With HSE03, we obtain for Pb2ZrTiO6 in P4mm a calculated bandgap of 3.44 eV.
With DFT-r2SCAN, we obtain for a 2D slab of Ga2InSe2S an ionization potential (IP) of 6.10 eV.
With PBE+D3(BJ), we obtain for a CuPt-ordered Ga0.5Al0.5As(11-20) slab (6.1 Å film) a calculated bandgap of 0.35 eV.
Calculations on a NbTiGeSi3(100) slab in C2 (8.4 Å film) with DFT-r2SCAN yield a WF of 4.33 eV.
With DFT-r2SCAN, we obtain for a gamma-TaNO(001) slab (12.8 Å film) an ionization potential (IP) of 6.26 eV.
With DFT-PBE, we obtain for a substitutional Sb impurity at the Te site in CdPbTe2 in R-3m (1 in 14) a DOS within ~0.4 eV of EF of 0.221 states/eV per atom.
With MACE-MPA-0 (machine-learned potential), we obtain for the neutral W vacancy in ordered W0.5Mo0.5Si2 in P21/m (24-atom cell, from the pure elements) a ΔEf of 2.91 eV.
Calculations on N substituting for S in a sheet of Pt3SSe5 (1 in 4) with DFT-PBEsol (remark: doubtful) yield an electron affinity χ of 4.77 eV.
Experimentally, RbNiCl3 (P63/mmc) has an ordered moment of 1.3 μB (for Ni, at a low temperature, by neutron scattering). With rSCAN, we obtain for hexagonal perovskite rubidium nickel chloride a maximum atom-resolved spin moment of 1.566 μB.
With DFT-PBE, we obtain for the (100) surface of LiNiO2 in C2/m (4.8 Å film) a maximum atom-resolved spin moment of 0.636 μB.
Calculations on a Zn2CdMgO4(11-20) slab in P3m1 (6.5 Å film) with SevenNet-l3i5 (machine-learned potential) yield a surface energy per unit area of 0.82 J/m2.
With DFT-PBE, we obtain for TiMg2SiO6 in Cm a heat of formation of -2.73 eV/atom.